DFT results

Task: estimate the DFT-HSE06 result for the (101) surface of Co-Pd-Ni compound Co3PdNi2 (P4/mmm, No. 123) (7.3 Å film).
Answer: computed VBM–CBM gap 0.00 eV

Task: estimate the DFT (LDA) result for the (100) surface of vanadium oxide (VO) (P4/nmm, No. 129) (4.2 Å film).
Answer: computed VBM–CBM gap 0.00 eV

Q: What does DFT-HSE06 give for the (110) surface of Nb-W-Mo compound NbW2Mo4 (I4mm, No. 107) (11.1 Å film)?
A: The computed VBM–CBM gap is 0.00 eV.

Q: What does r2SCAN+rVV10 give for titanium gallium nitride (Ti3Ga2N) (P4_132, No. 213)?
A: The computed VBM–CBM gap is 0.00 eV.

Task: estimate the DFT-HSE06 result for thallium indium fluoride (TlInF3) (I4/mmm, No. 139).
Answer: computed VBM–CBM gap 3.57 eV

Q: What does DFT-r2SCAN give for a (11-20) film of IrRhZn4Si2 (about 8 Å thick)?
A: The computed VBM–CBM gap is 0.00 eV.

Task: estimate the DFT-r2SCAN result for silver selenide (Ag5Se4) (I4/m, No. 87).
Answer: computed VBM–CBM gap 0.00 eV

Q: What does HLE17 give for the (110) surface of Ag1 At1 (F-43m, No. 216) (9.4 Å film)?
A: The computed VBM–CBM gap is 2.31 eV.

Task: estimate the DD-RSH-CAM result for Ba2AuP (I4/mmm).
Answer: computed VBM–CBM gap 0.87 eV

Task: estimate the DFT-r2SCAN result for SnGePb5Si (P222).
Answer: computed VBM–CBM gap 0.00 eV

Task: estimate the HISS result for TaNbMo2Co10Al2 (Imm2).
Answer: computed VBM–CBM gap 0.00 eV

Task: estimate the DFT-PBEsol result for lutetium niobium oxide (Lu3NbO7) (Cmcm, No. 63).
Answer: computed VBM–CBM gap 2.69 eV
As measured, Lu3NbO7 (alloy, Fm-3m) has a band gap of 3.8 eV (absorption edge in optical transmission).